{"compound": "Zr3Ta2AlC2", "space_group": "P3m1", "method": "PBEsol", "volume [Å³ per atom]": 16.2}
{"compound": "Au2MgTa", "space_group": "P4/mmm", "method": "SevenNet-l3i5 (machine-learned potential)", "energy of formation [eV per atom]": -0.31}
{"compound": "CNbW", "space_group": "P-3m1", "method": "PBEsol", "density of states within about 0.2 eV of the Fermi level [states/eV per atom]": 0.383, "shear modulus (Hill average) [GPa]": 153.9, "Young's modulus (Hill average) [GPa]": 389.7, "elastic constant C11 [GPa]": 511.8, "elastic constant C12 [GPa]": 137.1, "elastic constant C13 [GPa]": 174.9}
{"compound": "ordered Mg0.25Cd0.75O", "space_group": "P-43m", "method": "PET-OMAD-S (machine-learned potential)", "remark": "without LO-TO splitting", "top optical phonon [cm⁻¹]": 493}
{"compound": "cadmium tin nitride", "space_group": "I-42d", "method": "LAK", "volume [Å³ per atom]": 16.3}
{"compound": "CoCu5", "space_group": "P2/m", "method": "TM", "density of states within about 0.4 eV of the Fermi level [states/eV per atom]": 0.627, "spin polarisation near the Fermi level [%]": -48.37, "largest spin moment on one atom [μB]": 1.522}
{"compound": "CH3Cl", "space_group": "Cmc2_1", "method": "optB88-vdW", "remark": "without LO-TO splitting", "top optical phonon [cm⁻¹]": 3059}
{"compound": "scandium sesquioxide", "space_group": "P6_3/mmc", "system": "lattice fixed to that of In2O3", "lab value": "unstrained Sc2O3 (Ia-3): band gap = 6.3 eV", "method": "DD-PBE0", "calculated band gap [eV]": 5.17}
{"compound": "GaZn5", "space_group": "P-3m1", "system": "on the lattice of GaAl5", "method": "PBEsol", "mean distance to the nearest neighbour [Å]": 2.792, "mean distance from the Zn site to its 12 nearest neighbours [Å]": 2.838}
{"compound": "AgTe2Y", "space_group": "R3m", "method": "vdW-DF-cx", "remark": "without LO-TO splitting", "top optical phonon [cm⁻¹]": 221}
{"compound": "Cu2ScTi", "space_group": "Pmma", "method": "SevenNet-l3i5 (machine-learned potential)", "remark": "doubtful", "volume [Å³ per atom]": 16.0}
{"compound": "Hf2PtSe3Te3", "space_group": "Cm", "system": "uniaxial strain ε = -2% along [010]", "method": "r²SCAN+D3(BJ)", "lattice constant a [Å]": 14.59, "lattice constant b [Å]": 3.792, "lattice constant c [Å]": 9.074, "density [g/cm³]": 8.131, "mean distance to the nearest neighbour [Å]": 2.645, "shortest distance from Te to its first shell of neighbours [Å]": 2.687}
{"compound": "Co2Cu2Ti", "space_group": "I4/mmm", "method": "r²SCAN+rVV10", "energy of formation [eV per atom]": 0.03}
{"compound": "Cd3Mg3S4Se2", "space_group": "P3m1", "method": "MACE-MPA-0 (machine-learned potential)", "energy of formation [eV per atom]": -0.98}
{"compound": "Al2PSb", "space_group": "P3m1", "system": "-3% uniaxial strain along [11-20]", "method": "r2SCAN", "energy relative to the unstrained cell [meV/atom]": 7.826, "uniaxial stress, positive in tension [GPa]": -3.419}
{"compound": "MgZn3Se2Te2", "space_group": "P3m1", "system": "at 6 GPa", "method": "r2SCAN", "calculated smallest direct gap [eV]": 1.508}